Computed values

## ordered Sn0.5Ge1.5SiN4 in Pm
HSE06@PBE results
calculated lowest direct bandgap: 3.745 eV

## ordered Sn0.5Si0.25Ge0.25O2 in Pmmm
HSE06 results
calculated lowest direct bandgap: 2.954 eV

## ordered Sc0.5Al0.5N in R-3m, +2% biaxial strain in the (0001) plane
LDA results
calculated lowest direct bandgap: 1.557 eV

## GaAl2P2As in P3m1
HSE03 results
calculated lowest direct bandgap: 2.178 eV

## thallium(I) oxide, two-dimensional structure
PBEsol results
calculated lowest direct bandgap: 0.764 eV

## ordered ZnS0.2Se0.6Te0.2 in Imm2
r²SCAN results
calculated lowest direct bandgap: 1.596 eV

## paraelectric lithium niobate, -4.5% biaxial strain in the (0001) plane
HSE06@PBE results
calculated lowest direct bandgap: 4.686 eV
lab value: unstrained LiNbO3 (R3c): smallest direct gap = 4.12 eV (optical absorption)

## β-lead(II) oxide, +2.25% shear strain between [001] and [100]
HSE06@PBE results
calculated lowest direct bandgap: 3.086 eV
lab value: unstrained PbO (P4/nmm): smallest direct gap = 2.84 eV (300 K, optical absorption)

## Cs4PdNiBi4 in C2/m
HSE06 results
calculated lowest direct bandgap: 1.301 eV

## Mg4TiSnO8 in F-43m, on the lattice of Mg4SnSiO8
r²SCAN results
calculated lowest direct bandgap: 4.014 eV

## PbGe2Te2Se in P1
HSE06@PBE results
calculated lowest direct bandgap: 0.912 eV

## BiSbTe3, two-dimensional structure
PBEsol results
calculated lowest direct bandgap: 1.062 eV

## ZrSn3S8, two-dimensional structure
PBE0@PBE results
calculated lowest direct bandgap: 2.817 eV

## HfZr2GeS8 in Pmm2
PBE results
calculated lowest direct bandgap: 0.199 eV

## wolframite-type scandium tantalate in P2/c
HSE06 results
calculated lowest direct bandgap: 5.755 eV

## antimony trioxide in P-3m1, at 3 GPa
HSE06@PBE results
calculated lowest direct bandgap: 1.516 eV
lab value: Sb2O3 (orthorhombic, Pccn) at ambient pressure: optical gap = 3.3 eV

## Sn2CO6 in C2
PBEsol results
calculated lowest direct bandgap: 1.824 eV

## GeSi4C7 in P-6
HSE06@PBE results
calculated lowest direct bandgap: 0.789 eV

## SiO2 in P6322, +2.4% biaxial strain in the (0001) plane
PBEsol results
calculated lowest direct bandgap: 5.519 eV
lab value: unstrained SiO2 (P42/mnm): optical gap = 8.75 eV (single crystal, 290 K, optical absorption threshold)

## BiInSe2Te, sheet
PBE results
calculated lowest direct bandgap: 1.013 eV

## MgAgPO4 in Cmcm
PBEsol results
calculated lowest direct bandgap: 2.625 eV

## zinc-blende SiGe in F-43m, -0.75% biaxial strain in the (001) plane
GLLB-SC results
calculated lowest direct bandgap: 1.956 eV

## Pb2SSe in Amm2
r2SCAN+rVV10 results
calculated lowest direct bandgap: 1.250 eV
lab value: PbS0.5Se0.5 (alloy, Fm-3m): band gap = 0.33 eV (300 K)

## GaAl2N3 in P3m1, +1.5% biaxial strain in the (10-10) plane, other dimensions held
HSE06@PBE results
calculated lowest direct bandgap: 4.016 eV
lab value: GaAl2N3 (alloy, P63mc): band gap = 4.87 eV (film, optical transmittance and reflectance)